DFT results

Calculations on Mg3ZnO4 [Cmmm] with PBE0 yield a theoretical direct band gap of 6.008 eV.
Calculations on Ti2N2O [Cmc21] (-3% biaxial strain in the (100) plane) with WC yield a theoretical direct band gap of 2.223 eV.
Calculations on ordered In$_{0.5}$Ga$_{0.5}$N [Cm, monoclinic] (-1.5% uniaxial strain along [010]) with HSE06@PBE yield a theoretical direct band gap of 1.306 eV. Experimentally, In0.5Ga0.5N (alloy, wurtzite, P63mc) has a band gap of 1.75 eV (film, 295 K, optical absorption).
Calculations on GeSi3 [P3m1] (-2% biaxial strain in the (10-10) plane) with DFT-PBE (remark: doubtful: the gap is so narrow that the bands may be crossed or inverted) yield a theoretical direct band gap of 0.386 eV.
With HSE06@PBE, we obtain for B$_3$NP$_2$ [Imm2, orthorhombic] (+3% biaxial strain in the (100) plane, other dimensions held) a theoretical direct band gap of 1.728 eV.
With r2SCAN0, we obtain for Mg$_2$O$_6$SiSn [R3, rhombohedral] (on the lattice of Mg2SnGeO6) a theoretical direct band gap of 6.262 eV.
Calculations on HO$_2$Sc [R-3m, rhombohedral] with PBE0 yield a theoretical direct band gap of 7.015 eV.
Calculations on ordered Mg$_{0.375}$Cd$_{0.625}$O [Pm, monoclinic] with DFT (LDA) yield a theoretical direct band gap of 0.510 eV.
With HSE06@PBE, we obtain for Cd$_2$In$_2$O$_5$ [P6$_3$/mmc, hexagonal] (on the lattice of Zn2In2O5) a theoretical direct band gap of 1.757 eV.
Calculations on ordered Si$_{0.5}$Ge$_{0.5}$ [P-6m2, hexagonal] (+0.8% biaxial strain in the (0001) plane) with GW (G0W0 from PBE) yield a theoretical direct band gap of 0.952 eV.
Calculations on a nanosheet of ClPW with DFT-PBEsol yield a theoretical direct band gap of 0.865 eV.
With DFT-PBE, we obtain for B$_3$Cd$_4$O$_{10}$Sb [Cm, monoclinic] a theoretical direct band gap of 2.680 eV.
Calculations on HfO$_9$Pb$_3$Ti$_2$ [P4mm, tetragonal] with DFT-PBE yield a theoretical direct band gap of 2.856 eV.
Calculations on Ga$_2$InN$_7$Sc$_2$Y$_2$ [Imm2, orthorhombic] with DFT (r2SCAN) yield a theoretical direct band gap of 1.603 eV.
With PBE0+D3(BJ)-ATM, we obtain for KMgN$_2$Sc [P-4m2, tetragonal] (+1.6% uniaxial strain along [001]) a theoretical direct band gap of 4.129 eV.
With DFT (LDA), we obtain for GaP [R-3m, rhombohedral] (at 4 GPa) a theoretical direct band gap of 1.281 eV. Measurements on GaP (zincblende, F-43m) at ambient pressure find a smallest direct gap of 2.78 eV (300 K).